Relaxed structures from a DFT study of Ca on Ge's site in GeSe2 (I-42d)

They can include metastable forms and reference structures, such as a clean host or a free molecule. Learned potentials proposed many of the starting structures, and made any amorphous part.

A periodic cell (CaGe15Se32, charge -2), relaxed in r2SCAN+rVV10 with forces of up to 0.12 eV/Å left:
48
Lattice="-11.5864 0 0 0 -11.5864 0 -5.7932 -5.7932 9.6418" pbc="T T T"
Ge -5.779 -11.583 0.038
Se -4.339 -4.312 1.146
Se -9.799 -9.784 1.219
Se -7.24 -7.264 1.168
Se -10.266 -4.359 1.245
Se -1.789 -1.736 1.192
Se -4.378 -10.16 1.317
Se -1.347 -7.249 1.257
Se -7.2 -1.453 1.261
Ge -11.342 -8.626 2.411
Ge -11.864 -2.953 2.37
Ge -5.777 -2.932 2.434
Ge -5.811 -8.66 2.452
Se -10.284 -13.059 3.413
Se -12.891 -10.128 3.483
Se -7.313 -4.353 3.542
Se -4.265 -7.245 3.554
Se -4.429 -13.15 3.812
Se -7.181 -10.035 3.812
Se -10.11 -7.131 3.804
Se -13.088 -4.455 3.764
Ge -14.364 -8.723 4.7
Ge -8.801 -2.854 4.66
Ge -8.655 -8.571 4.965
Ge -14.529 -3.022 4.955
Se -7.349 -12.947 5.803
Se -4.253 -10.191 5.846
Se -10.243 -4.282 5.849
Se -12.913 -7.265 5.852
Se -13.048 -13.103 6.069
Se -10.141 -10.062 6.097
Se -7.255 -7.095 6.187
Se -4.321 -4.502 6.207
Ge -14.466 -11.575 7.192
Ge -8.731 -11.621 7.189
Ge -8.743 -5.515 7.237
Ge -14.402 -6.047 7.261
Se -13.013 -16.036 8.392
Se -7.551 -15.569 8.41
Se -15.935 -13.019 8.354
Se -7.238 -10.204 8.35
Se -10.131 -7.115 8.373
Se -10.109 -13.062 8.478
Se -13.059 -10.147 8.464
Se -15.568 -7.568 8.476
Ca -17.365 -17.352 9.628
Ge -11.58 -11.595 9.631
Ge -5.798 -11.61 9.602

A periodic cell (CaGe15Se32), relaxed in r2SCAN+rVV10 with forces of up to 0.20 eV/Å left:
48
Lattice="-11.5864 0 0 0 -11.5864 0 -5.7932 -5.7932 9.6418" pbc="T T T"
Ge -11.608 -5.807 0.044
Ge -5.742 -11.576 0.177
Ge -5.798 -5.809 0.22
Se -10.723 -10.748 0.949
Se -0.945 -0.763 0.888
Se -1.48 -7.285 1.22
Se -10.16 -4.277 1.154
Se -4.341 -10.131 1.426
Se -7.232 -7.276 1.413
Se -4.349 -4.357 1.407
Se -7.183 -1.422 1.391
Ge -11.507 -2.586 2.19
Ge -11.732 -8.953 2.283
Ge -5.819 -8.752 2.633
Ge -5.752 -2.848 2.597
Se -10.082 -7.599 3.295
Se -13.064 -3.972 3.302
Se -10.037 -12.899 3.546
Se -13.11 -10.255 3.673
Se -4.393 -12.915 3.82
Se -7.196 -10.274 3.85
Se -4.358 -7.299 3.816
Se -7.225 -4.291 3.765
Ge -14.341 -14.268 4.82
Ge -8.819 -8.892 4.827
Ge -8.851 -2.899 4.821
Ge -14.372 -8.704 4.932
Se -10.477 -4.394 5.649
Se -12.692 -7.217 5.69
Se -7.643 -7.082 5.889
Se -3.892 -4.482 5.913
Se -7.446 -13.045 6.082
Se -12.89 -13.012 6.183
Se -10.286 -10.151 6.172
Se -4.213 -10.173 6.162
Ge -14.003 -5.935 7.2
Ge -9.114 -5.616 7.178
Ge -14.396 -11.607 7.391
Ge -8.812 -11.599 7.356
Ca -5.77 -5.768 7.712
Se -7.891 -15.729 8.415
Se -15.249 -7.402 8.411
Se -12.856 -15.912 8.514
Se -15.926 -13.055 8.514
Se -7.261 -10.163 8.464
Se -10.208 -7.242 8.525
Se -10.16 -13.043 8.643
Se -13.019 -10.159 8.656

A periodic cell (CaGe15Se32, charge -1, net moment 1 μB), relaxed in r2SCAN+rVV10 with forces of up to 0.12 eV/Å left:
48
Lattice="-11.5864 0 0 0 -11.5864 0 -5.7932 -5.7932 9.6418" pbc="T T T"
Ge -5.782 -11.589 0.023
Ca -11.59 -11.567 0.17
Se -7.233 -7.277 1.14
Se -4.357 -4.325 1.124
Se -9.775 -9.731 1.241
Se -1.355 -7.283 1.246
Se -10.262 -4.372 1.244
Se -1.834 -1.836 1.204
Se -7.219 -1.441 1.25
Se -4.358 -10.184 1.299
Ge -5.788 -8.656 2.419
Ge -11.861 -3.015 2.402
Ge -5.793 -2.936 2.404
Ge -11.336 -8.596 2.454
Se -10.32 -13.074 3.426
Se -12.866 -10.138 3.501
Se -7.312 -4.346 3.539
Se -4.257 -7.252 3.551
Se -4.396 -13.166 3.758
Se -7.206 -10.02 3.751
Se -10.116 -7.091 3.829
Se -13.098 -4.509 3.784
Ge -14.375 -8.742 4.706
Ge -8.793 -2.848 4.666
Ge -8.644 -8.546 4.957
Ge -14.546 -3.055 4.954
Se -7.324 -12.954 5.801
Se -4.284 -10.183 5.856
Se -12.945 -7.283 5.884
Se -10.234 -4.264 5.874
Se -13.067 -13.127 6.061
Se -10.128 -10.059 6.061
Se -7.228 -7.089 6.184
Se -4.364 -4.512 6.204
Ge -14.493 -11.597 7.173
Ge -8.715 -11.601 7.167
Ge -8.733 -5.526 7.233
Ge -14.43 -6.036 7.274
Se -15.965 -13.039 8.342
Se -13.019 -16.032 8.389
Se -7.505 -15.589 8.428
Se -10.109 -13.041 8.436
Se -13.079 -10.165 8.431
Se -7.224 -10.195 8.353
Se -10.113 -7.121 8.372
Se -15.618 -7.539 8.514
Ge -11.593 -11.597 9.6
Ge -5.803 -11.621 9.605

A periodic cell (CaGe15Se32, charge -1, net moment 1 μB), relaxed in r2SCAN+rVV10:
48
Lattice="-11.5864 0 0 0 -11.5864 0 -5.7932 -5.7932 9.6418" pbc="T T T"
Ca -11.626 -11.51 0.816
Se -4.335 -4.34 1.043
Se -7.199 -7.276 1.075
Se -4.36 -10.166 1.231
Se -1.341 -7.211 1.23
Se -10.144 -4.448 1.174
Se -1.743 -2.079 1.169
Se -7.224 -1.479 1.177
Se -9.75 -9.568 1.281
Ge -5.783 -2.97 2.327
Ge -5.76 -8.631 2.382
Ge -11.762 -3.198 2.41
Ge -11.305 -8.444 2.493
Se -10.303 -13.19 3.458
Se -4.243 -7.204 3.517
Se -7.256 -4.408 3.503
Se -4.315 -13.206 3.612
Se -12.804 -10.02 3.562
Se -7.149 -9.978 3.736
Se -12.99 -4.625 3.865
Se -10.147 -7.004 3.978
Ge -2.857 -8.711 4.734
Ge -8.678 -2.897 4.678
Ge -8.612 -8.524 4.933
Ge -14.492 -3.095 4.859
Se -7.226 -12.98 5.772
Se -4.31 -10.232 5.813
Se -13.057 -13.112 5.941
Se -10.056 -10.099 6.003
Se -10.062 -4.237 6.019
Se -13.07 -7.319 6.057
Se -4.375 -4.451 6.118
Se -7.172 -7.158 6.208
Ge -14.484 -11.629 7.11
Ge -8.638 -11.628 7.117
Ge -14.582 -5.974 7.343
Ge -8.577 -5.576 7.345
Se -15.93 -13.086 8.278
Se -13.037 -10.201 8.338
Se -7.151 -10.212 8.28
Se -13.057 -16.006 8.374
Se -10.07 -13.068 8.356
Se -10.08 -7.126 8.403
Se -7.208 -15.758 8.515
Se -15.935 -7.331 8.594
Ge -11.552 -11.623 9.523
Ge -5.745 -11.648 9.54
Ge -11.598 -5.787 9.622

A periodic cell (CaGe15Se32, charge -1, net moment 1 μB), relaxed in r2SCAN+rVV10 with forces of up to 0.14 eV/Å left:
48
Lattice="-11.5864 0 0 0 -11.5864 0 -5.7932 -5.7932 9.6418" pbc="T T T"
Se -1.556 -2.042 0.902
Ca -1.561 -10.884 1.02
Se -4.304 -4.337 1.03
Se -7.227 -1.465 1.127
Se -7.206 -7.248 1.184
Se -10.147 -4.527 1.171
Se -10.263 -10.429 1.297
Se -4.447 -10.112 1.275
Se -1.326 -7.348 1.291
Ge -11.683 -3.08 2.296
Ge -5.738 -2.912 2.29
Ge -11.268 -8.645 2.44
Ge -5.796 -8.583 2.514
Se -10.192 -13.151 3.38
Se -7.199 -4.368 3.458
Se -4.307 -13.115 3.574
Se -4.253 -7.181 3.628
Se -7.182 -10.067 3.706
Se -9.987 -7.155 3.75
Se -12.981 -4.52 3.707
Se -12.807 -9.971 3.818
Ge -8.722 -2.942 4.606
Ge -2.862 -3.01 4.753
Ge -14.474 -8.639 4.917
Ge -8.598 -8.639 4.978
Se -7.299 -12.975 5.696
Se -10.148 -4.419 5.758
Se -13.046 -13.043 5.904
Se -10.092 -10.119 6.094
Se -4.33 -10.144 6.058
Se -4.336 -4.31 6.05
Se -13.11 -7.245 6.237
Se -7.175 -7.231 6.208
Ge -8.675 -11.718 7.135
Ge -14.483 -11.678 7.192
Ge -8.619 -5.565 7.17
Ge -14.541 -5.694 7.395
Se -7.262 -15.616 8.114
Se -12.888 -15.834 8.327
Se -7.198 -10.326 8.334
Se -15.906 -13.183 8.353
Se -10.068 -13.145 8.427
Se -13.031 -10.234 8.39
Se -9.997 -7.065 8.466
Se -16.018 -6.671 8.887
Ge -5.755 -11.743 9.569
Ge -11.535 -11.649 9.565
Ge -11.61 -5.76 9.588

A periodic cell (CaGe31Se64, charge -2), relaxed in r2SCAN+rVV10:
96
Lattice="0 -11.5864 -9.6418 -11.5864 0 -9.6418 11.5864 0 -9.6418" pbc="T T T"
Se -1.335 -10.09 -25.404
Ge -2.837 -8.747 -24.164
Se -4.305 -10.153 -22.934
Se 1.478 -10.099 -22.898
Se -1.452 -7.27 -22.925
Ge 2.894 -11.56 -21.699
Se -7.18 -10.213 -20.575
Se -1.455 -10.16 -20.496
Se -4.371 -7.235 -20.531
Se 1.451 -7.212 -20.515
Se -1.452 -4.382 -20.529
Se 4.311 -10.137 -20.442
Ge -5.784 -11.579 -19.268
Ge -0.002 -11.585 -19.281
Ge 5.781 -11.582 -19.266
Ge -0.007 -5.8 -19.29
Ge 5.791 -5.79 -19.253
Se -7.269 -7.265 -18.175
Se -4.331 -4.308 -18.182
Se -4.366 -10.12 -18.052
Se 1.427 -10.133 -18.071
Se -1.456 -7.272 -18.122
Se -1.72 -1.787 -18.054
Se 7.205 -10.14 -18.029
Se -9.872 -9.781 -18.048
Se 4.342 -7.222 -18.034
Se 1.361 -4.403 -17.988
Ge -0.027 -8.69 -16.872
Ge -11.383 -8.591 -16.858
Ge -5.824 -8.646 -16.899
Ge -0.213 -2.984 -16.863
Ge -5.773 -2.931 -16.899
Ge 5.759 -8.698 -16.837
Se -4.345 -7.18 -15.774
Se -7.252 -4.394 -15.772
Se 1.328 -1.488 -15.768
Se -1.487 -10.101 -15.667
Se 4.327 -4.291 -15.659
Se 4.311 -10.133 -15.634
Se -7.223 -10.041 -15.602
Se 1.424 -7.29 -15.629
Se 7.25 -7.288 -15.65
Se -4.374 -1.537 -15.602
Se -10.178 -7.109 -15.43
Se -1.423 -4.468 -15.443
Ge -2.987 -8.659 -14.511
Ge -8.605 -2.916 -14.503
Ge 2.829 -2.833 -14.529
Ge 2.833 -8.752 -14.393
Ge -8.666 -8.594 -14.406
Ge -2.928 -2.984 -14.41
Se -4.476 -10.161 -13.48
Se -7.115 -1.41 -13.479
Se -1.537 -7.214 -13.32
Se 4.291 -7.249 -13.27
Se -10.057 -4.358 -13.311
Se 1.442 -4.308 -13.29
Se 7.283 -4.326 -13.268
Se -1.485 -1.478 -13.261
Se 4.297 -1.425 -13.3
Se 1.486 -10.249 -13.153
Se -7.185 -7.239 -13.144
Se -4.408 -4.337 -13.144
Ge -2.992 -11.371 -12.06
Ge 2.875 -5.759 -12.087
Ge 8.694 -5.822 -12.086
Ge -8.598 -0.201 -12.057
Ge -2.9 -0.022 -12.056
Ge -8.655 -5.76 -12.023
Ge -2.94 -5.82 -12.025
Se -1.803 -9.862 -10.865
Se 1.434 -7.2 -10.891
Se -1.464 -4.366 -10.87
Se 4.349 -4.343 -10.887
Se -9.786 -1.709 -10.86
Se 1.447 -1.423 -10.858
Se 7.176 -1.358 -10.936
Se -4.319 -1.443 -10.799
Se -4.317 -7.26 -10.742
Se -7.278 -4.321 -10.738
Ge 5.785 -5.787 -9.667
Ca -0.001 -11.577 -9.636
Ge -0.005 -5.778 -9.647
Se 1.447 -4.31 -8.478
Se -4.347 -4.355 -8.394
Se 4.359 -1.451 -8.408
Se -7.209 -1.433 -8.389
Se -1.431 -1.447 -8.425
Se -1.373 -7.173 -8.341
Ge -5.765 -2.879 -7.199
Ge 0.022 -2.893 -7.224
Se -1.435 -4.29 -5.984
Se 1.477 -1.478 -6.019
Se -4.318 -1.446 -5.993
Ge -2.841 -2.825 -4.747
Se -1.492 -1.325 -3.514

A periodic cell (CaGe31Se64), relaxed in r2SCAN+rVV10:
96
Lattice="0 -11.5864 -9.6418 -11.5864 0 -9.6418 11.5864 0 -9.6418" pbc="T T T"
Ge -0.171 -8.863 -26.448
Se -1.625 -10.123 -25.087
Ge 2.856 -8.727 -24.141
Ge -2.993 -8.592 -23.937
Se 1.447 -10.124 -22.844
Se -1.461 -7.181 -22.805
Se -4.381 -10.104 -22.745
Ge 2.908 -11.555 -21.628
Ge -2.822 -5.689 -21.567
Se -7.209 -10.285 -20.5
Se 1.494 -7.15 -20.481
Se -1.456 -10.148 -20.426
Se 4.314 -10.06 -20.447
Se -4.281 -7.174 -20.447
Se -1.322 -4.223 -20.443
Ge -5.79 -5.78 -19.273
Ge 0.002 -11.571 -19.22
Ge 5.783 -11.466 -19.234
Ge 0.125 -5.666 -19.24
Se -7.263 -7.279 -18.185
Se -4.319 -4.274 -18.193
Se -4.373 -10.192 -18.053
Se 4.341 -7.17 -18.057
Se -1.344 -7.111 -18.065
Se 1.448 -10.102 -18.043
Se 7.195 -10.005 -18.002
Se 1.558 -4.209 -18.024
Se -10.687 -10.774 -17.931
Se -0.892 -0.791 -17.928
Ge -5.87 -8.735 -16.946
Ge 0.02 -8.631 -16.857
Ge 5.749 -8.59 -16.786
Ge 5.837 -2.968 -16.786
Ge 0.176 -2.704 -16.804
Se -4.441 -7.203 -15.852
Se -7.148 -4.356 -15.858
Se -7.411 -10.168 -15.83
Se -10.221 -7.388 -15.784
Se -1.368 -4.175 -15.787
Se -4.177 -1.393 -15.831
Se -1.489 -10.041 -15.723
Se 4.329 -10.081 -15.625
Se 1.43 -7.241 -15.545
Se 7.164 -7.158 -15.517
Se 4.418 -4.399 -15.521
Se 1.624 -1.442 -15.438
Ge -3.007 -8.6 -14.591
Ge -8.577 -2.962 -14.589
Ge -2.854 -2.833 -14.5
Ge 2.869 -8.709 -14.38
Ge 8.716 -2.848 -14.376
Ge 2.998 -2.967 -14.285
Se -4.584 -10.058 -13.608
Se -7.001 -1.498 -13.616
Se -1.552 -7.097 -13.475
Se -10.032 -4.466 -13.474
Se 1.609 -10.439 -13.305
Se -7.235 -7.291 -13.342
Se -4.345 -4.264 -13.337
Se 1.463 -4.375 -13.152
Se -1.446 -1.436 -13.203
Se 4.282 -7.322 -13.092
Se 7.305 -4.239 -13.09
Se 4.388 -1.455 -13.098
Ge -3.179 -11.245 -12.121
Ge -8.622 -5.792 -12.122
Ge -2.96 -5.769 -12.122
Ge -8.409 -0.314 -12.129
Ge -2.907 -0.006 -11.985
Ge 2.825 -5.873 -11.922
Ca 0 -11.579 -11.038
Se -2.017 -9.738 -10.87
Se -4.358 -7.234 -10.889
Se -7.23 -4.327 -10.882
Se -9.563 -1.824 -10.874
Se 7.206 -1.276 -10.856
Se 1.322 -7.338 -10.801
Se -1.493 -4.412 -10.836
Se 4.281 -4.387 -10.799
Se -4.321 -1.5 -10.813
Se 1.456 -1.409 -10.785
Ge -5.793 -5.783 -9.685
Ge -0.125 -5.897 -9.596
Ge -5.784 -0.091 -9.594
Se -1.557 -7.353 -8.378
Se -4.343 -4.388 -8.418
Se 1.348 -4.449 -8.428
Se -7.197 -1.549 -8.354
Se -1.443 -1.454 -8.397
Se 4.373 -1.365 -8.411
Ge 5.872 -2.825 -7.309
Ge -0.015 -2.932 -7.217
Se 1.489 -1.521 -6.078
Se -4.332 -1.477 -5.981
Se -1.434 -4.313 -5.906
Se -1.612 -1.115 -3.662

A periodic cell (CaGe31Se64, charge -1, net moment 1 μB), relaxed in r2SCAN+rVV10:
96
Lattice="0 -11.5864 -9.6418 -11.5864 0 -9.6418 11.5864 0 -9.6418" pbc="T T T"
Ca -0.009 -11.572 -28.702
Se -1.284 -10.079 -25.404
Ge -2.834 -8.753 -24.178
Se -4.299 -10.174 -22.967
Se 1.488 -10.084 -22.903
Se -1.45 -7.28 -22.936
Ge 2.896 -11.559 -21.708
Se -7.186 -10.195 -20.586
Se -4.367 -7.239 -20.554
Se -1.444 -4.389 -20.559
Se -1.452 -10.159 -20.511
Se 4.32 -10.139 -20.455
Se 1.459 -7.22 -20.517
Ge -5.779 -11.565 -19.287
Ge -0.016 -5.815 -19.308
Ge 5.794 -5.79 -19.24
Se -7.266 -7.248 -18.196
Se -4.33 -4.321 -18.199
Se -4.36 -10.109 -18.071
Se 1.425 -10.133 -18.085
Se -1.46 -7.276 -18.13
Se 7.213 -10.17 -18.038
Se -9.808 -9.709 -18.015
Se 4.347 -7.235 -18.036
Se 1.347 -4.398 -18.011
Se -1.778 -1.865 -18.027
Ge -0.027 -8.694 -16.882
Ge 5.77 -8.71 -16.851
Ge -5.819 -8.632 -16.928
Ge -11.363 -8.532 -16.824
Ge -0.226 -3.042 -16.835
Se -4.358 -7.176 -15.769
Se -7.238 -4.396 -15.765
Se 1.284 -1.502 -15.767
Se -1.495 -10.104 -15.682
Se 7.268 -7.297 -15.678
Se 4.315 -4.285 -15.686
Se 4.322 -10.146 -15.648
Se -7.242 -10.027 -15.637
Se 1.419 -7.286 -15.641
Se -4.355 -1.548 -15.631
Se -10.146 -7.051 -15.413
Se -1.45 -4.523 -15.429
Ge -2.993 -8.666 -14.522
Ge -8.598 -2.908 -14.511
Ge 2.833 -2.829 -14.541
Ge 2.841 -8.75 -14.424
Ge -8.658 -8.569 -14.396
Ge -2.931 -3.004 -14.404
Se -4.476 -10.158 -13.463
Se -7.119 -1.412 -13.455
Se -1.543 -7.257 -13.284
Se 4.297 -7.252 -13.294
Se -10.051 -4.311 -13.267
Se 1.445 -4.301 -13.304
Se 7.283 -4.324 -13.291
Se -1.488 -1.492 -13.268
Se 4.298 -1.404 -13.334
Se 1.481 -10.234 -13.177
Se -7.175 -7.217 -13.139
Se -4.413 -4.353 -13.141
Ge -2.979 -11.402 -12.077
Ge 2.886 -5.758 -12.114
Ge 8.69 -5.824 -12.112
Ge -8.611 -0.168 -12.067
Ge -2.896 -0.024 -12.065
Ge -2.939 -5.826 -12.012
Ge -8.652 -5.75 -12.006
Se 1.43 -7.194 -10.923
Se -1.464 -4.36 -10.873
Se 4.348 -4.336 -10.913
Se 1.449 -1.425 -10.876
Se 7.188 -1.376 -10.95
Se -1.771 -9.913 -10.839
Se -9.818 -1.65 -10.82
Se -4.322 -1.441 -10.81
Se -4.323 -7.261 -10.736
Se -7.266 -4.317 -10.73
Ge 0.011 -5.766 -9.665
Ge 5.787 -5.784 -9.703
Ge 0.001 0.001 -9.656
Ge 5.782 -0.01 -9.646
Se 1.458 -4.307 -8.486
Se -1.351 -7.184 -8.367
Se -4.346 -4.343 -8.396
Se 4.358 -1.46 -8.427
Se -7.211 -1.402 -8.392
Se -1.424 -1.447 -8.438
Ge 5.811 -2.941 -7.282
Ge -5.771 -2.87 -7.21
Ge 0.026 -2.89 -7.235
Se -1.423 -4.295 -5.997
Se 1.487 -1.474 -6.032
Se -4.322 -1.434 -6.006
Ge -2.843 -2.83 -4.779
Se -1.484 -1.337 -3.542

A periodic cell (CaGe15Se32), relaxed in r2SCAN+rVV10 with forces of up to 0.14 eV/Å left:
48
Lattice="-11.5864 0 0 0 -11.5864 0 -5.7932 -5.7932 9.6418" pbc="T T T"
Se -10.025 -9.508 0.934
Se -7.273 -7.238 1.009
Ca -9.881 -0.684 0.986
Se -4.343 -10.131 1.079
Se -1.429 -7.032 1.228
Se -4.369 -4.388 1.171
Se -10.265 -4.177 1.235
Se -7.08 -1.544 1.194
Se -1.895 -1.413 1.371
Ge -5.834 -8.671 2.236
Ge -11.443 -8.451 2.351
Ge -5.778 -3.051 2.492
Ge -11.866 -2.936 2.451
Se -12.883 -10.011 3.433
Se -4.342 -7.26 3.411
Se -7.259 -10.077 3.504
Se -7.348 -4.438 3.59
Se -4.5 -13.104 3.738
Se -10.097 -7.006 3.714
Se -13.246 -4.369 3.685
Se -10.335 -13.191 3.818
Ge -2.838 -8.676 4.609
Ge -8.649 -8.566 4.717
Ge -8.62 -14.547 4.934
Ge -3.033 -14.497 4.988
Se -4.294 -10.211 5.667
Se -12.987 -7.16 5.707
Se -7.209 -12.94 5.948
Se -10.091 -10.062 5.892
Se -7.088 -7.327 6.008
Se -13.099 -13.065 6.098
Se -4.389 -4.43 6.187
Se -9.804 -4.377 6.442
Ge -14.509 -11.454 7.126
Ge -8.697 -11.506 7.141
Ge -14.511 -6.066 7.151
Ge -8.444 -6.088 7.491
Se -15.813 -7.643 8.111
Se -15.97 -12.859 8.337
Se -10.158 -12.941 8.321
Se -7.257 -10.039 8.324
Se -10.253 -7.404 8.3
Se -13.158 -16.131 8.446
Se -13.098 -10.012 8.382
Se -7.014 -17.104 9.45
Ge -11.637 -11.521 9.514
Ge -11.523 -5.844 9.544
Ge -5.834 -11.459 9.558

A periodic cell (CaGe15Se32), relaxed in r2SCAN+rVV10:
48
Lattice="-11.5864 0 0 0 -11.5864 0 -5.7932 -5.7932 9.6418" pbc="T T T"
Se -1.505 -2.05 0.896
Ca -1.596 -10.895 1.033
Se -4.284 -4.32 0.968
Se -7.216 -1.44 1.095
Se -4.444 -10.087 1.247
Se -1.329 -7.348 1.183
Se -7.181 -7.221 1.164
Se -10.111 -4.54 1.165
Se -9.819 -10.383 1.358
Ge -5.729 -2.917 2.232
Ge -11.672 -3.134 2.303
Ge -11.314 -8.599 2.372
Ge -5.785 -8.562 2.494
Se -10.219 -13.201 3.408
Se -7.195 -4.363 3.4
Se -4.296 -13.115 3.511
Se -9.932 -7.185 3.644
Se -4.231 -7.152 3.592
Se -7.136 -10.067 3.714
Se -13.013 -4.563 3.691
Se -12.754 -9.929 3.806
Ge -8.695 -2.958 4.599
Ge -2.872 -3.009 4.705
Ge -14.495 -8.603 4.918
Ge -8.582 -8.656 4.966
Se -7.277 -12.98 5.669
Se -10.124 -4.488 5.686
Se -13.025 -13.084 5.871
Se -4.322 -10.209 5.932
Se -4.395 -4.253 6.024
Se -10.085 -10.113 6.078
Se -7.167 -7.199 6.157
Se -13.271 -7.249 6.423
Ge -14.461 -11.687 7.128
Ge -8.662 -11.724 7.101
Ge -8.612 -5.563 7.159
Ge -14.596 -5.508 7.459
Se -7.327 -15.564 8.138
Se -12.828 -15.757 8.292
Se -15.93 -13.149 8.286
Se -13.017 -10.258 8.34
Se -7.212 -10.301 8.298
Se -10.044 -13.162 8.389
Se -9.975 -7.06 8.459
Se -16.103 -6.161 9.296
Ge -11.506 -11.654 9.519
Ge -5.733 -11.686 9.511
Ge -11.595 -5.744 9.559

A periodic cell (CaGe15Se32, charge -1, net moment 1 μB), relaxed in r2SCAN+rVV10 with forces of up to 0.14 eV/Å left:
48
Lattice="-11.5864 0 0 0 -11.5864 0 -5.7932 -5.7932 9.6418" pbc="T T T"
Ge -11.589 -5.826 0.045
Ge -5.672 -11.565 0.064
Ge -5.739 -5.791 0.081
Se -10.56 -10.572 0.994
Se -1.46 -7.274 1.205
Se -10.233 -4.276 1.216
Se -4.251 -10.121 1.308
Se -7.16 -7.257 1.285
Se -4.278 -4.344 1.274
Se -7.077 -1.42 1.318
Se -1.425 -1.169 1.514
Ge -11.601 -8.905 2.234
Ge -11.684 -2.811 2.443
Ge -5.74 -8.724 2.504
Ge -5.684 -2.88 2.515
Se -10.109 -7.422 3.369
Se -10.082 -12.995 3.519
Se -13.085 -4.324 3.612
Se -13.045 -10.151 3.662
Se -7.199 -10.212 3.661
Se -4.34 -7.258 3.734
Se -7.194 -4.297 3.654
Se -4.329 -13.046 3.821
Ge -8.74 -8.779 4.722
Ge -8.727 -14.444 4.774
Ge -14.445 -14.512 4.948
Ge -14.376 -8.656 4.882
Se -10.34 -4.313 5.685
Se -12.832 -7.152 5.813
Se -7.484 -7.068 5.811
Se -7.299 -12.989 6.01
Se -12.982 -13.056 6.133
Se -10.189 -10.106 6.05
Se -4.241 -10.137 6.082
Se -4.172 -4.423 6.232
Ge -8.944 -5.571 7.093
Ge -8.731 -11.557 7.219
Ge -14.426 -11.586 7.317
Ge -14.209 -5.892 7.307
Se -7.514 -15.885 8.29
Se -7.216 -10.165 8.434
Se -10.142 -7.211 8.373
Se -12.869 -15.901 8.502
Se -15.912 -13.037 8.486
Se -10.076 -13.003 8.507
Ca -6.301 -6.821 8.528
Se -12.996 -10.145 8.55
Se -15.229 -7.459 8.593

A periodic cell (CaGe15Se32), relaxed in HSE06:
48
Lattice="-11.5864 0 0 0 -11.5864 0 -5.7932 -5.7932 9.6418" pbc="T T T"
Ge -11.606 -5.799 0.054
Ge -5.75 -11.577 0.169
Ge -5.797 -5.808 0.207
Se -0.927 -0.76 0.927
Se -10.734 -10.785 0.969
Se -10.187 -4.238 1.142
Se -1.451 -7.32 1.193
Se -4.348 -10.146 1.422
Se -7.22 -7.285 1.395
Se -4.364 -4.354 1.403
Se -7.189 -1.42 1.384
Ge -11.504 -2.569 2.215
Ge -11.719 -8.975 2.279
Ge -5.809 -8.746 2.618
Ge -5.766 -2.851 2.585
Se -10.074 -7.613 3.291
Se -13.071 -3.961 3.302
Se -10.007 -12.923 3.541
Se -13.141 -10.228 3.654
Se -4.414 -12.944 3.83
Se -4.376 -7.294 3.815
Se -7.214 -4.293 3.767
Se -7.178 -10.244 3.854
Ge -14.37 -14.3 4.832
Ge -8.796 -8.863 4.836
Ge -8.831 -2.915 4.823
Ge -14.386 -8.68 4.925
Se -12.7 -7.216 5.695
Se -10.461 -4.39 5.66
Se -7.643 -7.056 5.896
Se -3.902 -4.518 5.923
Se -7.447 -13.046 6.073
Se -4.209 -10.167 6.135
Se -12.93 -13.045 6.201
Se -10.251 -10.117 6.193
Ge -13.988 -5.928 7.2
Ge -9.12 -5.62 7.185
Ge -8.801 -11.597 7.346
Ge -14.403 -11.599 7.376
Ca -5.782 -5.778 7.743
Se -7.888 -15.752 8.431
Se -15.242 -7.377 8.423
Se -12.825 -15.913 8.489
Se -15.921 -13.018 8.52
Se -7.261 -10.183 8.468
Se -10.246 -7.235 8.498
Se -10.143 -13.029 8.645
Se -13.025 -10.167 8.647

A periodic cell (CaGe15Se32, charge -1, net moment 1 μB), relaxed in HSE06:
48
Lattice="-11.5864 0 0 0 -11.5864 0 -5.7932 -5.7932 9.6418" pbc="T T T"
Ge -5.788 -0.006 0.008
Ca -11.583 -11.576 0.239
Se -7.206 -7.275 1.133
Se -4.381 -4.325 1.129
Se -1.34 -7.28 1.222
Se -10.275 -4.375 1.237
Se -1.813 -1.851 1.236
Se -7.207 -1.454 1.224
Se -4.382 -10.182 1.282
Se -9.797 -9.711 1.257
Ge -5.78 -8.651 2.417
Ge -11.851 -3.043 2.423
Ge -5.802 -2.93 2.402
Ge -11.347 -8.563 2.466
Se -10.328 -13.104 3.453
Se -12.857 -10.103 3.504
Se -7.312 -4.328 3.548
Se -4.258 -7.267 3.565
Se -4.383 -13.178 3.734
Se -7.215 -10.002 3.727
Se -10.126 -7.08 3.838
Se -13.084 -4.519 3.801
Ge -14.38 -8.743 4.715
Ge -8.784 -2.845 4.68
Ge -8.648 -8.537 4.934
Ge -14.541 -3.059 4.933
Se -7.336 -12.95 5.818
Se -4.263 -10.206 5.845
Se -12.98 -7.288 5.906
Se -10.201 -4.265 5.895
Se -13.086 -13.133 6.045
Se -10.106 -10.056 6.034
Se -7.248 -7.105 6.18
Se -4.349 -4.498 6.181
Ge -14.487 -11.607 7.172
Ge -8.709 -11.58 7.165
Ge -8.724 -5.546 7.242
Ge -14.451 -6.024 7.278
Se -15.961 -13.031 8.341
Se -13.026 -16.044 8.387
Se -7.473 -15.636 8.438
Se -10.106 -13.017 8.417
Se -13.08 -10.181 8.426
Se -7.225 -10.191 8.359
Se -10.104 -7.12 8.384
Se -15.675 -7.501 8.483
Ge -11.588 -11.594 9.59
Ge -5.8 -11.615 9.591
